Calculations on NiAs in P63/mmc (on the lattice of MnAs) with DFT (LDA) yield a density of states within about 0.2 eV of the Fermi level of 0.600 states/eV per atom, a mean Fermi velocity of 5.491 10⁵ m/s and a largest spin moment on one atom of 0.000 μB.
With DFT-PBE, we obtain for HfZrO4 in I-4m2 an elastic constant C33 of 222.4 GPa, an elastic constant C44 of 21.78 GPa, a Poisson's ratio (Hill average) of 0.392, a longitudinal speed of sound in a polycrystal of 6.040 km/s, a transverse speed of sound in a polycrystal of 2.543 km/s and an elastic Debye temperature of 353.3 K.
Calculations on FeNiB2 in Imma (+3% biaxial strain in the (001) plane) with DFT-PBEsol yield a lattice constant a of 2.993 Å, a lattice constant b of 3.031 Å, a lattice constant c of 14.22 Å, a density of 7.014 g/cm³, a mean distance to the nearest neighbour of 1.925 Å and a shortest distance from B to its first shell of neighbours of 1.800 Å.
Calculations on Ta3VO10 in Pm with PBEsol+U (remark: doubtful) yield a hole mass (harmonic mean over directions) of 2.290 m_e.
With RPBE+U, we obtain for TiSi2O6 in C222 (-2.25% biaxial strain parallel to (100), zero out-of-plane strain) a computed band gap of 4.82 eV.
Calculations on MgCd2Se3 in P21 (+1% [010] uniaxial strain) with vdW-DF yield an electron effective mass of 0.13 m_e.
With DFT (r2SCAN), we obtain for AlB2-type MgB2 in P6/mmm a formation energy of -0.19 eV/atom. When it is measured, the formation enthalpy is -55.66 kJ/mol (calorimetry).
Calculations on Zn3Ag3AsP2 in P-6 with DFT-PBEsol yield a formation energy of 0.16 eV/atom.